DFT results

AuAlGa in F-43m, cubic
functional: PET-MAD-S 1.6 (machine-learned potential)
V/N: 18.5 A^3/atom

SnGeS2 in Pmc2_1, orthorhombic
functional: rVV10
V/N: 24.0 A^3/atom

W2SSe3 in P21/m
functional: PBE+D3(BJ)
V/N: 19.3 A^3/atom

Ba2Pt3O8 in R-3m, rhombohedral
functional: DFT (LDA)
V/N: 15.2 A^3/atom

ScAuGe in P6_3mc, hexagonal
functional: DFT-PBEsol
V/N: 18.3 A^3/atom
measured: volume = 18.34 Å³/atom (diffraction)

tetragonal rutile VO2
functional: DFT-PBE
V/N: 10.0 A^3/atom
measured: volume = 9.77 Å³/atom (diffraction)

SnSi7 in Cm
functional: GFN1-xTB (tight binding)
V/N: 23.0 A^3/atom

CoAl4 in I4/m, tetragonal
functional: PET-OMat-S (machine-learned potential)
V/N: 14.2 A^3/atom

Sn3S2Se4 in Cm
functional: PBE+D3(BJ)
V/N: 24.5 A^3/atom

BiSb3Te6 in Pm, monoclinic
functional: PET-MAD-S 1.6+D3(BJ) (machine-learned potential)
V/N: 33.4 A^3/atom

β-quartz GeO2
functional: SevenNet-0+D3(BJ) (machine-learned potential)
V/N: 16.5 A^3/atom
measured: GeO2 (P42/mnm): volume = 9.23 Å³/atom (diffraction)

YGaO3 in R-3c, rhombohedral
functional: PW91
V/N: 11.4 A^3/atom